Calculated properties

We ran r2SCAN on HgCd3S3Te (R3m) and found that its calculated density is 5.699 g/cc, its mean NN distance is 2.582 Å, its lattice constant a is 4.276 Å, its c lattice constant is 42.05 Å and its average distance from the Cd site to its 4 nearest neighbors is 2.599 Å. We ran HSE06 on CuSnF6 (P-1) (-4.5% uniaxial strain parallel to [010]) and found that its theoretical band gap E_g is 4.34 eV. When BeZn3STe3 (R3m) is calculated with optB88-vdW, the average volume per atom is 25.3 A^3/atom. We ran SG4 on MgBeSnPbP2As2 (P1) and found that its bulk modulus B is 61 GPa. We ran HSE06 on Cu2Al (P-3m1) and found that its average volume per atom is 12.7 A^3/atom. We ran HSE06 on AgTlI2 (I4/mcm) and found that its theoretical band gap E_g is 2.24 eV. We ran PBEsol on SrThF6 (Fm-3m) and found that its polycrystalline Poisson's ratio ν (Hill average) is 0.340. When CrIn2SbO8 (Cmmm) (lattice fixed to that of MoIn2SbO8) is calculated with r2SCAN, the highest spin magnetic moment among all atomic sites is 1.130 μ_B. When ZrPdAl (Imma) is calculated with SevenNet-l3i5 (machine-learned potential), the average volume per atom is 17.4 A^3/atom. When 1T-TaS2 (-1.2% isotropic strain within the (0001) plane) is calculated with r2SCAN+D3(BJ), the average volume per atom is 19.0 A^3/atom. Experimentally, unstrained TaS2 (Fmm2) has a volume of 35.06 Å³/atom (diffraction). When HfVS4 (P2/m) is calculated with HSE06+D3(BJ) (remark: without LO-TO splitting), the maximum zone-center phonon frequency (no LO-TO splitting) is 367 cm-1. When TiPd4 (I4/m) (lattice fixed to that of TiCu4) is calculated with HSE06, the theoretical band gap E_g is 0.00 eV.